Calculated properties

Task: estimate the PBEsol result for Ag2HgSnTe4 in Amm2.
Answer: mean atomic volume 33 Å3/atom

Task: estimate the LDA result for Ni3ZnAl2 in P4/mmm.
Answer: average DOS within approximately ±0.2 eV of the Fermi level 0.452 states/eV per atom

Q: What does r²SCAN give for Ca2SiTe4 in Imma (Imma configuration, 46% heteroatomic pairs) (remark: doubtful: it includes the strain energy of another functional's geometry)?
A: The enthalpy of formation is -0.7 eV atom⁻¹.

Task: estimate the r2SCAN+rVV10 result for tin(II) bromide in Pnma (under uniaxial strain of -1.5% in the [001] direction).
Answer: maximum distance from Sn to its first-shell neighbors 3.788 angstrom and avg. transverse strain ε_T 0.541 %

Task: estimate the optB88-vdW result for PbZnTe2 in R3m (ε_biax = +2% in the (0001) plane, all other strains zero).
Answer: calculated lowest direct band-gap energy E_dir 0.722 eV

Task: estimate the PET-OMat-S (machine-learned potential) result for ScIn2AlGaN5 in Cm.
Answer: enthalpy of formation -0.7 eV atom⁻¹

Q: What does r²SCAN give for InGa2Al3As6 in P3m1?
A: The mean atomic volume is 24 Å3/atom.

Q: What does PET-OMat-S (machine-learned potential) give for a sheet of SnMgSSe (+0.75% biaxial strain in its plane) (remark: without LO-TO splitting)?
A: The ω_max(Γ) is 411 cm⁻¹.

Q: What does r²SCAN give for MoNi3 in Pm-3n?
A: The enthalpy of formation is 0.0 eV atom⁻¹.

Task: estimate the HSE06 result for Na2OsCl6 in R-3 (-1% isotropic strain within the (0001) plane).
Answer: net spin moment 0.2 μB/atom

Q: What does r²SCAN give for B2 plutonium monosulfide?
A: The mean atomic volume is 21 Å3/atom.
In the lab, PuS (Fm-3m) shows a volume of 21.14 Å³/atom (diffraction).

Task: estimate the HSE06 result for NaAlSe2 in I-42d (+0.8% uniaxial strain along [110]).
Answer: calculated bandgap 3.7 eV